Computed values

Task: estimate the r2SCAN meta-GGA result for MnLaP₂ (R-3m, rhombohedral).
Answer: mean atomic volume 21 A^3/atom

Q: What does DFT-LDA give for Ga₂Y₂Se (R-3m, rhombohedral)?
A: The mean atomic volume is 21 A^3/atom.

In the lab, unstrained InTe (Fm-3m) shows a volume of 29.22 Å³/atom (diffraction).
Q: What does PET-OMat-S (machine-learned potential) give for tetragonal InTe (I4/mcm) (+0.8% uniaxial strain along [001])?
A: The mean atomic volume is 34 A^3/atom.

Task: estimate the MS0 result for Zn₄PbSe₅ (I-4m2, tetragonal).
Answer: mean atomic volume 26 A^3/atom

Q: What does SCAN+rVV10 give for L10 AlTi?
A: The mean atomic volume is 16 A^3/atom.

Task: estimate the SevenNet-0 (machine-learned potential) result for TiZrSr₂O₆ (C2/m, monoclinic).
Answer: mean atomic volume 13 A^3/atom

Task: estimate the DFT-LDA result for ZrK₂Cl₄Br₂ (I4/m, tetragonal).
Answer: mean atomic volume 26 A^3/atom

Task: estimate the PET-OMAD-S+D3(BJ) (machine-learned potential) result for double perovskite TaLa₂LiO₆.
Answer: mean atomic volume 13 A^3/atom

Task: estimate the SCAN result for ZnRu₂Mo (Fm-3m, cubic).
Answer: mean atomic volume 14 A^3/atom

Task: estimate the r2SCAN meta-GGA result for MoTa₃Si₂ (Fmm2, orthorhombic).
Answer: mean atomic volume 16 A^3/atom

Task: estimate the MACE-MPA-0 (machine-learned potential) result for Co₂Fe₅ (C2/m, monoclinic) (+1.5% [010] uniaxial strain).
Answer: mean atomic volume 12 A^3/atom

Q: What does r2SCAN+rVV10 give for Ga₄BN₄As (R3m, rhombohedral) (under 4 GPa pressure)?
A: The mean atomic volume is 12 A^3/atom.

Q: What does Stillinger-Weber (force field) give for Hg₂Zn₂Cd₂S₃Se₃ (P1, triclinic) (P1 chemical order, 50% hetero-pairs)?
A: The mean atomic volume is 25 A^3/atom.

Q: What does rev-vdW-DF2 give for ScSeCl (Pmmn)?
A: The mean atomic volume is 25 A^3/atom.

Task: estimate the HSE06 hybrid DFT result for rhombohedral MoLu₆O₁₂ (R-3, rhombohedral).
Answer: mean atomic volume 13 A^3/atom

Task: estimate the GFN1-xTB (tight binding) result for Ag5FCl4 (I4/mmm).
Answer: mean atomic volume 22 A^3/atom

Q: What does PET-OMAD-S (machine-learned potential) give for Sb₃S₄ (P6₃/m, hexagonal)?
A: The mean atomic volume is 24 A^3/atom.

Q: What does DFT-LDA give for CsCl-type CdCa?
A: The mean atomic volume is 25 A^3/atom.

Task: estimate the PET-OMat-S (machine-learned potential) result for MoFePb₂O₆ (P4/mmm, tetragonal).
Answer: mean atomic volume 13 A^3/atom

Task: estimate the GFN1-xTB (tight binding) result for Al₃GaP₂As₂ (Cmm2, orthorhombic).
Answer: mean atomic volume 22 A^3/atom

Task: estimate the HSE06+D3 result for C₁₆H₂₄F₄CuN₂ (C2, monoclinic).
Answer: mean atomic volume 9 A^3/atom

Task: estimate the r2SCAN meta-GGA result for B₅NPSb₃ (Cm, monoclinic).
Answer: mean atomic volume 14 A^3/atom

Q: What does Stillinger-Weber (force field) give for Cd₂STe (R3m, rhombohedral)?
A: The mean atomic volume is 29 A^3/atom.

Task: estimate the PET-OMAD-S+D3(BJ) (machine-learned potential) result for TiZrO₄ (I4₁md, tetragonal) (under 6 GPa pressure).
Answer: mean atomic volume 11 A^3/atom

Task: estimate the r2SCAN+D4 result for C₅H₅FAtN (P2₁/m, monoclinic).
Answer: mean atomic volume 14 A^3/atom

Q: What does HSE06 hybrid DFT give for Mo₅NbTi (Fmm2, orthorhombic)?
A: The mean atomic volume is 16 A^3/atom.

Task: estimate the DFT (PBEsol) result for Zr₂SeS (P2₁/m, monoclinic).
Answer: mean atomic volume 18 A^3/atom

In the lab, VPO5 (Pnma) shows a volume of 11.87 Å³/atom (diffraction).
Q: What does HSE06 hybrid DFT give for VPO5 (C2/c)?
A: The mean atomic volume is 11 A^3/atom.

In the lab, unstrained C3H5N9 (P-1) shows a volume of 9.92 Å³/atom (150 K, diffraction).
Task: estimate the PET-OMat-S+D3(BJ) (machine-learned potential) result for C₃H₅N₉ (P-1, triclinic) (under biaxial strain of +1% in the (001) plane).
Answer: mean atomic volume 10 A^3/atom

Q: What does DFT (PBEsol) give for Ni₂TiSi₆ (Immm, orthorhombic) (under biaxial strain of +2% in the (010) plane)?
A: The mean atomic volume is 14 A^3/atom.

Task: estimate the DFT (PBEsol) result for Rh₈HfMg₃ (P3m1, trigonal).
Answer: mean atomic volume 16 A^3/atom

Q: What does DFT-LDA give for cubic GaMn₃ (Fm-3m, cubic) (under biaxial strain of +3% in the (111) plane)?
A: The mean atomic volume is 12 A^3/atom.